{"compound": "Co2MgY2", "space_group": "Immm", "method": "r²SCAN", "maximum local magnetic moment [μB]": 1.29, "μ_0M [T]": 0.00, "abs((N_↑ − N_↓)/(N_↑ + N_↓)) at E_F [%]": 0.00, "energetic preference for ferromagnetism over the lowest-lying alternative ordering [meV per magnetic atom]": -61}
{"compound": "GdLa3O24W6", "space_group": "P1", "method": "HSEsol", "remark": "the magnetic order is undecided", "maximum local magnetic moment [μB]": 6.89, "μ_0M [T]": 0.17, "energetic preference for ferromagnetism over the lowest-lying alternative ordering [meV per magnetic atom]": 0.0}
{"compound": "Y4Ta3C7", "space_group": "R-3m", "method": "r²SCAN", "remark": "the magnetic order is undecided", "maximum local magnetic moment [μB]": 0.42, "μ_0M [T]": 0.03, "abs((N_↑ − N_↓)/(N_↑ + N_↓)) at E_F [%]": 12, "energetic preference for ferromagnetism over the lowest-lying alternative ordering [meV per magnetic atom]": 0.0}
{"compound": "Mg10Ni5O21Sc4", "space_group": "C2/c", "method": "r2SCAN+U", "maximum local magnetic moment [μB]": 1.68, "μ_0M [T]": 0.00, "energetic preference for ferromagnetism over the lowest-lying alternative ordering [meV per magnetic atom]": -34}
{"compound": "O12PtRu3Zn2", "space_group": "Cmmm", "method": "r²SCAN", "maximum local magnetic moment [μB]": 0.98, "μ_0M [T]": 0.00, "abs((N_↑ − N_↓)/(N_↑ + N_↓)) at E_F [%]": 0.00, "energetic preference for ferromagnetism over the lowest-lying alternative ordering [meV per magnetic atom]": -13}
{"compound": "Ba7Cu4Ir4O24Pb", "space_group": "P2", "method": "r2SCAN+U", "maximum local magnetic moment [μB]": 1.10, "μ_0M [T]": 0.00, "energetic preference for ferromagnetism over the lowest-lying alternative ordering [meV per magnetic atom]": -21}
{"compound": "spinel Cr2S4Zn", "method": "r²SCAN", "maximum local magnetic moment [μB]": 2.77, "μ_0M [T]": 0.56, "energetic preference for ferromagnetism over the lowest-lying alternative ordering [meV per magnetic atom]": 1, "expt.": "saturation moment per atom 0.8571 μB (single crystal, in a saturating field, 1.5 K, pulsed-field magnetisation)"}
{"compound": "CaAlCrO4", "space_group": "Pnma", "method": "r²SCAN", "maximum local magnetic moment [μB]": 2.39, "energetic preference for ferromagnetism over the lowest-lying alternative ordering [meV per magnetic atom]": -32}
{"compound": "CoOs3Si4", "space_group": "R3", "method": "r²SCAN", "remark": "the magnetic order is undecided", "maximum local magnetic moment [μB]": 1.04, "μ_0M [T]": 0.11, "abs((N_↑ − N_↓)/(N_↑ + N_↓)) at E_F [%]": 91, "energetic preference for ferromagnetism over the lowest-lying alternative ordering [meV per magnetic atom]": 4}
{"compound": "AlIr2O6", "space_group": "Cmmm", "method": "r²SCAN", "maximum local magnetic moment [μB]": 0.54, "μ_0M [T]": 0.02, "abs((N_↑ − N_↓)/(N_↑ + N_↓)) at E_F [%]": 1, "energetic preference for ferromagnetism over the lowest-lying alternative ordering [meV per magnetic atom]": -39}
{"compound": "MnHf2N4", "space_group": "P63/mmc", "method": "r²SCAN", "remark": "the magnetic order is undecided", "maximum local magnetic moment [μB]": 2.72, "μ_0M [T]": 0.44, "abs((N_↑ − N_↓)/(N_↑ + N_↓)) at E_F [%]": 85, "energetic preference for ferromagnetism over the lowest-lying alternative ordering [meV per magnetic atom]": 2}
{"compound": "LiCoV4O8", "space_group": "F-43m", "method": "r²SCAN", "maximum local magnetic moment [μB]": 2.36, "μ_0M [T]": 0.33, "abs((N_↑ − N_↓)/(N_↑ + N_↓)) at E_F [%]": 100, "energetic preference for ferromagnetism over the lowest-lying alternative ordering [meV per magnetic atom]": -57}